DFT results

With HSE06, we obtain for Ca3LaRh4Sn8 [Cm, #8] a density of states N(E) averaged over approximately EF ± 0.4 eV of 0.307 states/eV per atom. With DD-RSH-CAM, we obtain for Mg4S7SeZn4 [P3m1, #156] (-3% biaxial strain in the (10-10) plane) a calculated energy gap of 3.76 eV. Calculations on BaCd2K2Te4 [C2/m, #12] with MACE-MPA-0+D3(BJ) (machine-learned potential) (remark: without LO-TO splitting) yield a highest Γ-point phonon frequency of 152 cm^-1. With r2SCAN, we obtain for stannite Cu2GeSe4Zn [I-42m, #121] (at 1 GPa) a relative volume change of -1.391 %. Calculations on coesite (O2Si) (-0.8% uniaxial strain along [001]) with r2SCAN yield a harmonic mean of the directional hole effective masses of 3.363 m₀, a strain energy of 0.391 meV atom⁻¹ and an axial stress under uniaxial loading (tensile positive) of -1.029 GPa. With TASK, we obtain for Ne [Fm-3m] a calculated Eg (direct) of 17.60 eV. When Ne (Fm-3m) is measured, the band gap is 21.58 eV (at an unstated temperature, by optical transmission, on a film). With PBEsol, we obtain for Cd2GaNaO4 [I-42m, #121] a single-crystal elastic constant C13 of 82.69 GPa, a single-crystal elastic constant C33 of 75.44 GPa, a single-crystal elastic constant C44 of 42.71 GPa, a Poisson's ratio νH in the Hill approximation of 0.382, a longitudinal sound velocity vl (polycrystalline) of 4.501 km s⁻¹ and a transverse elastic wave velocity in the polycrystal of 1.965 km s⁻¹. Calculations on Co4Ge6Hf [I-42m, #121] (-0.5% uniaxial strain along [110]) with PBEsol yield an atomic volume of 14.5 A^3/atom.